hexagonal molybdenum phosphide (MoP) (No. 194); BEEF-vdW; computed bandgap energy 0.00 eV; vs lab value: MoP (P-6m2): band gap = 0 eV (a metal, no gap)
rhombohedral B2BiKO6 (No. 148); DD-PBE0; computed smallest direct gap 4.988 eV
ilmenite-type zinc metatitanate, R-3 order with 25% unlike pairs; PBEsol+U; computed bandgap energy 3.54 eV; vs lab value: ZnTiO3 (R-3): band gap = 3.06 eV
tetragonal Pb2SeTe (No. 123); r²SCAN; V/N 32.3 Å3/atom
cubic GaRh3 (No. 225); LDA (VWN); magnetization M 0.00 μB/atom
orthorhombic Mo9Nb2Ti (No. 71); SevenNet-l3i5 (machine-learned potential); V/N 16.2 Å3/atom
orthorhombic Cu2O5Sr2 (No. 55), -1.2% uniaxial strain along [100]; HSEsol; V/N 11.8 Å3/atom
monoclinic C6H8N2O2 (No. 14), -1.2% biaxial strain in the (001) plane; r2SCAN+D4; mh* (harmonic average over directions) 2.813 m_0
trigonal S4Se6V5 (No. 156); rev-vdW-DF2; density of states N(E) averaged over approximately EF ± 0.4 eV 0.667 states/eV per atom
Pd2FeCo (Imm2), on the lattice of Mn2FeCo; SOGGA; magnetization M 1.22 μB/atom
V3Mo13 (Amm2); GGA-PBEsol; density of states N(E) averaged over approximately EF ± 0.4 eV 0.570 states/eV per atom
trigonal CaO6SnTe (No. 149), +3% uniaxial strain along [1-100], other dimensions held; RS-DDH; computed bandgap energy 5.35 eV
orthorhombic Hf3Pt5 (No. 55); HSE06 (remark: doubtful: the average over energy may be far from the value at the Fermi level itself, and can even change the other way); density of states N(E) averaged over approximately EF ± 0.4 eV 0.358 states/eV per atom
Ni3Ag2Al (C2/m); EAM (force field) (remark: without LO-TO splitting); highest phonon wavenumber at q = 0 (without LO–TO splitting) 263 cm⁻¹
rhombohedral Al2Mg3Se6 (No. 146); HSE06; V/N 26.5 Å3/atom
monoclinic S2SeTeZn4 (No. 6), -2.4% biaxial strain in the (001) plane; LDA; electron effective mass m* 0.14 m_0
Pb4SnS3Se2 (I4/mmm); N12; bulk modulus B 52 GPa
triclinic C10H10Cl2ZnN6O2 (No. 2), on the lattice of C10H10Cl2HgN6O2; LDA (remark: doubtful); electron effective mass m* 6.24 m_0
Sr4MgTe5 (I4/mmm); OFR2; mh* (harmonic average over directions) 0.440 m_0
monoclinic Al2C3Ti2 (No. 12), +2.25% shear strain between [001] and [010]; SevenNet-0 (machine-learned potential); E(ε) − E(0) 1.660 meV/atom; σ_shear 2.017 GPa
tetragonal HgMgS4Zn2 (No. 82); HSE06; ΔHf -0.90 eV/atom
monoclinic Al4N6ScY (No. 6), +2.4% uniaxial strain along [001]; HSEsol; computed smallest direct gap 2.398 eV
SrMn3O4 (Cmmm); r2SCAN+rVV10; magnetization M 1.43 μB/atom
tetragonal MnPt4Zn (No. 123); PET-OMat-S (machine-learned potential) (remark: not the ground state); lowest q = 0 optical phonon frequency ν_opt (minus sign if imaginary) 50.24 cm⁻¹